First-principles data

GFN1-xTB (tight binding) run on Ru7Nb (space group Fmm2, orthorhombic) (remark: without LO-TO splitting) finished: maximum zone-center phonon frequency (no LO-TO splitting) = 232 cm-1
CAM-B3LYP run on RhVGe (space group F-43m, cubic) (remark: doubtful: the k-points may have missed a band edge, or a crossing of bands) finished: calculated band-gap energy = 4.11 eV
DFT-LDA run on WKCsO2F4 (space group Cm, monoclinic) (remark: doubtful: it includes the strain energy of another functional's geometry) finished: enthalpy of formation = -2.78 eV per atom
r²SCAN run on TiAg2Se3 (space group Imm2, orthorhombic) finished: volume = 26.0 Å³ per atom
r²SCAN run on PtSnO4 (space group I41md, tetragonal) finished: harmonic mean of the directional hole effective masses = 2.095 m0
PET-MAD-S 1.6 (machine-learned potential) run on Mo2GeSi3 (space group Amm2, orthorhombic) finished: volume = 13.7 Å³ per atom
HSE run on TiLuNO2 (space group I212121, orthorhombic) finished: crystal density = 7.979 g/cm3, average nearest-neighbor distance = 2.016 Å, length of lattice vector a = 5.375 Å, lattice parameter b = 5.457 Å, cell length c = 7.629 Å, mean bond length between the Lu site and its 5 nearest neighbours = 2.276 Å
vdW-DF-C09 run on AgH4MoNO4 (space group I-4, tetragonal) (remark: doubtful) finished: harmonic mean of the directional hole effective masses = 5.296 m0
r²SCAN+D4 run on Ba2H3Br (space group P-3m1) finished: volume = 21.6 Å³ per atom; vs experiment: volume 21.56 Å³/atom (diffraction)
EV93 run on Al2MgSe4 (space group I-42m, tetragonal) (remark: doubtful) finished: harmonic mean of the directional hole effective masses = 1.132 m0
r²SCAN+SOC run on PtPdSi4 (space group P4/mmm) finished: D(E) averaged from about 0.2 eV below to about 0.2 eV above EF = 0.280 states/eV per atom
rev-vdW-DF2 run on AgK3Te (space group P63/m, hexagonal) (remark: doubtful: it includes the strain energy of another functional's geometry) finished: enthalpy of formation = -0.57 eV per atom